Calculated properties

Within DFT (PBE), Co3S4 in Fd-3m (+2% biaxial strain in the (001) plane) is found to have an average volume per atom of 15 Å³ per atom. When unstrained Co3S4 (Fd-3m) is measured, the volume is 14.91 Å³/atom (diffraction).

Within DFT-LDA, PtPdNi₂ in R3m is found to have an average volume per atom of 13 Å³ per atom.